DFT-r2SCAN predicts that NbSi4C5 (No. 160) has a density of states within about 0.2 eV of the Fermi energy of 0.320 states/eV per atom.
rev-vdW-DF2 gives alpha-GeSe (Pnma) a calculated smallest valence-to-conduction band gap at the same k-point of 0.865 eV. In the lab, GeSe (Pnma) shows a smallest direct gap of 1.21 eV (orthorhombic layered, 300 K, photoreflectance).
SOGGA gives Sc2Mn3Fe (P63/mmc) a net magnetization of 0.24 Bohr magnetons per atom.
MACE-MPA-0 (machine-learned potential) predicts that Ru3Mo4 (No. 139) (remark: doubtful: it relaxed to a cell whose proportions differ from the given one's by over 8%; without LO-TO splitting) has a highest optical phonon frequency at Γ of 219 cm⁻¹.
rev-vdW-DF2 gives ReSSe (No. 8) a cell volume per atom of 19.3 A^3/atom.
B3LYP predicts that CdHgZn4O6 (No. 156) has a calculated VBM–CBM gap of 0.94 eV.
DFT-PBEsol predicts that In6WO12 (No. 148) (+2.4% biaxial strain in the (10-10) plane) has a cell volume per atom of 12.6 A^3/atom. When unstrained In6WO12 (R-3) is measured, the volume is 12.19 Å³/atom (diffraction).
DFT-HSE06 predicts that magnesium orthogermanate (No. 36) (on the lattice of Mg2SiO4) has a calculated VBM–CBM gap of 6.16 eV. Experiment gives Mg2GeO4 (spinel, Fd-3m) an optical gap of 5.1 eV (film, spectroscopic ellipsometry).
DFT-PBEsol gives CrIr7 (No. 225) (-1.5% biaxial strain in the (111) plane) an a-axis length of 7.561 Å, a calculated density of 21.48 g/cm3, a mean nearest-neighbour distance of 2.653 Å, a d_min(Cr–first shell) of 2.653 Å, a distance from chromium to the furthest atom in its first coordination sphere of 2.693 Å and a strain along the (111) plane normal of 0.694 %.
r2SCAN+D3(BJ) predicts that BiAsSe2Te (R-3m) has a cell volume per atom of 27.4 A^3/atom.
WC predicts that Pt3CuAl2 (No. 156) has a density of states within about 0.2 eV of the Fermi energy of 0.431 states/eV per atom.
PET-OMat-S (machine-learned potential) predicts that AlSH (No. 1) (remark: doubtful: it includes the strain energy of another functional's geometry) has an E_f of -0.60 eV atom⁻¹.
HSEsol gives Ni3Ag (Pmm2) a net magnetization of 0.60 Bohr magnetons per atom.
Hartree-Fock+SOC gives KIrO2 (No. 164) a calculated VBM–CBM gap of 11.44 eV.
DFT-r2SCAN gives Sn2ZnSSe2 (No. 36) an E_f of -0.54 eV atom⁻¹.
DFT-HSE06 gives Ruddlesden-Popper Ba2ZrO4 (No. 139) an E_f of -3.25 eV atom⁻¹.
MEAM (force field) gives CoFe5 (No. 38) a cell volume per atom of 11.7 A^3/atom.
DFT-PBEsol predicts that Mo2As3 (No. 12) (-1.6% biaxial strain in the (001) plane) has a density of states within about 0.2 eV of the Fermi energy of 0.402 states/eV per atom, a strain energy per atom of 7.978 meV atom⁻¹ and a mean in-plane stress (negative in compression) of -4.866 GPa.
DFT-PBEsol predicts that copper germanium telluride (No. 44) (+1% uniaxial strain along [001]) has a cell volume per atom of 26.2 A^3/atom.
DFT-r2SCAN predicts that pyrite platinum pernitride has an electron band mass of 0.57 m₀.
PET-OMat-S (machine-learned potential) predicts that Y2BiS (No. 227) has an E_f of -1.39 eV atom⁻¹.
DFT-PBEsol gives Mn5Ni7 (Cmmm) (remark: doubtful) a net magnetization of 0.46 Bohr magnetons per atom.
r2SCAN+rVV10 predicts that TcCuF6 (No. 148) (remark: doubtful: the average over energy may be far from the value at the Fermi level itself, and can even change the other way) has a density of states within about 0.2 eV of the Fermi energy of 1.488 states/eV per atom.
BLYP gives Ca4AsSe2Cl (No. 139) a cell volume per atom of 27.6 A^3/atom.
DFT-r2SCAN predicts that TiCoIrAl (P4222) has a polycrystalline transverse sound velocity of 3.188 km/s and a Debye temperature from elastic constants of 444.1 K.
DFT-PBEsol gives La2Au4Zn2AlGa (No. 21) a cell volume per atom of 20.5 A^3/atom.
DFT-HSE06 gives Ni2Si (Fm-3m) (on the lattice of Pd2Si) a density of states within about 0.2 eV of the Fermi energy of 0.599 states/eV per atom and a maximum local spin moment of 0.000 μ_B.
DFT-PBEsol predicts that KNi2Te2 (No. 139) has a calculated density of 5.958 g/cm3, a mean nearest-neighbour distance of 2.700 Å, an a-axis length of 4.045 Å, a length of lattice vector c of 14.03 Å and a mean bond length between the Te site and its 4 nearest neighbours of 2.496 Å.
mBEEF gives NaLi2AcSb2 (P-3m1) an E_f of -0.91 eV atom⁻¹.
DFT-PBEsol predicts that Sr4In5La (P4/mmm) (remark: without LO-TO splitting) has a highest optical phonon frequency at Γ of 119 cm⁻¹.
AM05 gives Ti2CSb (P63/mmc) a calculated VBM–CBM gap of 0.00 eV.
vdW-DF-cx gives SnSi3O6 (No. 148) a calculated VBM–CBM gap of 0.98 eV.